1. Sc3AlN4 [Pmmm], neutral N vacancy (site 3 of 3), under +0.75% of biaxial strain in the (100) plane ({110} on the underlying cubic axes), 32-atom cell, from the pure elements: PET-OMAD-S (machine-learned potential) formation energy E_f 4.25 eV
2. hexagonal boron nitride (BN) [P-6m2, No. 187], 2D form, 3 layers: DFT (LDA) electron affinity χ 1.77 eV [measured: BN (cubic, F-43m): electron affinity -0.3 eV]
3. monoclinic HfZr2TiSi4 [Pm, No. 6], neutral native Si interstitial (Si_i), 32-atom cell, from the pure elements: r²SCAN+D3(BJ)-ATM formation energy E_f 4.07 eV
4. WMo3S8 [Pmm2], neutral S vacancy (site 2 of 4), 24-atom cell: PBE+D3(BJ) average outward relaxation of the first-neighbor shell around the defect -0.031 Å, largest atomic shift in the host crystal 0.041 Å
5. Ga2B3N2P3 [Cm]: MACE-MPA-0 (machine-learned potential) bulk modulus B_0 73 GPa
6. MgO [Fm-3m], (110) surface, 10.4 Å film: DFT-r2SCAN VBM depth below vacuum 4.82 eV [measured: MgO (Fm-3m): ionisation energy 6.7 eV (MIES)]
7. SnSi3Ge4 [P-43m], neutral Ge vacancy, 32-atom cell, from the pure elements: PET-MAD-S 1.6 (machine-learned potential) formation energy E_f 2.18 eV
8. orthorhombic ordered Ga0.5Al0.5N [Pmn21, No. 31]: HSE06@PBE computed E_g 4.28 eV
9. hexagonal Mg2Sc [P63/mmc, No. 194], neutral missing Sc atom (v_Sc), 24-atom cell, Mg-rich: MACE-MPA-0 (machine-learned potential) formation energy E_f 1.58 eV
10. monoclinic BaScGa8 [C2/m, No. 12], (010) surface plane, 6.9 Å film: rev-vdW-DF2 (remark: doubtful) density of states N(E) averaged over approximately E_F ± 0.2 eV 0.440 states/eV per atom
11. rock-salt CsF [Fm-3m], (110) surface, 12.8 Å film: RPBE computed E_g 4.14 eV [measured: bulk CsF (NaCl structure, Fm-3m): band gap 9.8 eV]
12. rhombohedral Na2TaNbO6 [R3, No. 146]: DFT-PBE conduction-band effective mass 0.61 m₀
13. trigonal CsRb2Sn3Br9 [P-3m1, No. 164]: DFT (LDA) (remark: doubtful: it includes the strain energy of another functional's geometry) formation energy referenced to the Pm-3m phases of CsSnBr3 and RbSnBr3 -0.891 meV per atom
14. rhombohedral ordered In0.4Ga0.6P [R3m, No. 160], Hg-on-In substitution (Hg_In) (site 2 of 2), 25% Hg: PBE+D3(BJ) (remark: doubtful) total spin magnetic moment of the cell 0.000 μ_B, highest spin moment of any atom 0.000 μ_B
15. orthorhombic PdSn [Pnma, No. 62], (001) surface plane, 12.6 Å film: DFT (LDA) work function Φ 4.49 eV
16. cubic BaPbSn2O6 [Fm-3m, No. 225]: DFT-PBE cell volume per atom 14.2 Å³/atom
17. tetragonal HfSnO4 [P-421m, No. 113], neutral missing Sn atom (v_Sn), 48-atom cell: DFT-PBEsol average outward relaxation of the first-neighbor shell around the defect 0.170 Å, largest atomic shift in the host crystal 0.251 Å
18. CuAl2S4, Zn-on-Al substitution (Zn_Al) (4-fold site) in a sheet, 1 in 8: DFT-PBEsol substitution energy E_sub -0.26 eV
19. rhombohedral tricalcium silicate [R3m, No. 160], As-on-O substitution (As_O) (site 1 of 9), 1 in 15: DFT-r2SCAN (remark: doubtful: it includes the strain energy of another functional's geometry) substitution energy E_sub 7.60 eV
20. LiAuSn, slab model of the (10-10) surface, about 8 Å thick, with Zn for the outermost Sn: DFT-PBEsol computed E_g 0.00 eV
21. tetragonal FeCoPd [I4mm, No. 107]: DFT-PBE a-axis length 2.811 Å, lattice parameter c 9.834 Å, crystal density 9.453 g/cm3, average nearest-neighbor distance ⟨d_NN⟩ 2.488 Å, minimum interatomic distance 2.397 Å
22. GeSSe, 2D form: DFT-PBE computed occupied-unoccupied gap 0.130 eV
23. corundum-type indium(III) oxide, (0001) surface plane, 9.8 Å film: PBE+D3(BJ) (remark: doubtful: it includes the strain energy of another functional's geometry) specific surface energy 1.35 J m⁻²
24. 1T-tantalum disulfide: PBE+D3(BJ) a-axis length 3.328 Å, lattice parameter c 5.774 Å, crystal density 7.349 g/cm3, average nearest-neighbor distance ⟨d_NN⟩ 2.467 Å, mean interlayer distance 5.774 Å [measured: a = 3.346, c = 5.86 Å (α, CdI2 type (C6), X-ray diffraction), density 7.16 g/cm³ (1s, x-ray)]
25. GaAlPAs [Pmm2], neutral P vacancy (site 3 of 3), 24-atom cell, from the pure elements: DFT (LDA) (remark: doubtful: it includes the strain energy of another functional's geometry) formation energy E_f 3.64 eV
26. rock-salt yttrium monoselenide, (001) surface plane, 8.5 Å film: DFT-r2SCAN (remark: doubtful: it includes the strain energy of another functional's geometry) specific surface energy 0.48 J m⁻²
27. rhombohedral aluminum carbide [R-3m, No. 166], (11-20) surface plane, 5.0 Å film: PET-MAD-S 1.6+D3(BJ) (machine-learned potential) specific surface energy 2.31 J m⁻²
28. orthorhombic Ba2CdAs2 [Cmc21, No. 36]: DFT-PBEsol cell volume per atom 31.4 Å³/atom [measured: volume 32.18 Å³/atom (150 K, diffraction)]
29. orthorhombic Mg4H7F [Amm2, No. 38], Ag-on-Mg substitution (Ag_Mg) (site 1 of 3), 1 in 8: DFT-r2SCAN (remark: doubtful: it includes the strain energy of another functional's geometry) substitution energy E_sub 3.94 eV
30. alpha-lithium nitride, C-on-N substitution (C_N), under +1% of biaxial strain in the (0001) plane, 1 in 8: r²SCAN+D4 (remark: doubtful: it includes the strain energy of another functional's geometry) substitution energy E_sub 4.10 eV
31. monoclinic Mg2Mn3O8 [C2/m, No. 12]: revPBE total magnetic moment per atom 0.69 μB/atom
32. tetragonal Li2MgBi [P4/mmm, No. 123], Sb-on-Bi substitution (Sb_Bi), 1 in 8: RPBE (remark: doubtful: it includes the strain energy of another functional's geometry) substitution energy E_sub -0.32 eV